Computed values

With r2SCAN+SOC, we obtain for GeSi2O6 (space group C222) a calculated direct gap Eg,dir of 5.181 eV.
Calculations on Al3PAs2 (space group Imm2) with HSE06 yield a calculated direct gap Eg,dir of 2.282 eV.
Calculations on MoW3S8 (space group Imm2) with LDA yield a calculated direct gap Eg,dir of 1.492 eV. As measured, Mo0.25W0.75S2 (alloy, P63/mmc) has a band gap of 2.27 eV (1 layer, 300 K, scanning tunnelling spectroscopy).
Calculations on Zr4HfO10 (space group I4/m) (+1% biaxial strain in the (100) plane) with r2SCAN yield a calculated direct gap Eg,dir of 4.078 eV.
Calculations on Al4GaYN6 (space group Cm) (+4.5% biaxial strain in the (100) plane, other dimensions held) with HSE06@PBE yield a calculated direct gap Eg,dir of 3.440 eV.
Calculations on low quartz (silicon dioxide) (+1% uniaxial strain along [0001]) with PBE0@PBE yield a calculated direct gap Eg,dir of 8.717 eV. Experimentally, unstrained SiO2 (P42/mnm) has an optical gap of 8.75 eV (single crystal, 290 K, optical absorption threshold).
With HSE06, we obtain for Zn2SeS (space group P-4m2) (+1% biaxial strain in the (001) plane) a calculated direct gap Eg,dir of 2.491 eV.
Calculations on MoZrLi2O6 (space group R3) with GW (G0W0@PBE) yield a calculated direct gap Eg,dir of 4.166 eV.
Calculations on In2GaAlP4 (space group Cm) with HSE06@PBE yield a calculated direct gap Eg,dir of 1.974 eV.
Calculations on rutile magnesium difluoride (space group P42/mnm) (at 10 GPa) with GW (G0W0@PBE) yield a calculated direct gap Eg,dir of 12.07 eV. Experimentally, MgF2 (P42/mnm) at ambient pressure has a band gap of 12.0 eV.
With HSE06@PBE, we obtain for MgHgBr4 (space group P-4m2) (on the lattice of MgHgCl4) a calculated direct gap Eg,dir of 2.940 eV.
Calculations on AlZn2CuS4 (space group I-42m) with PBEsol yield a calculated direct gap Eg,dir of 1.685 eV.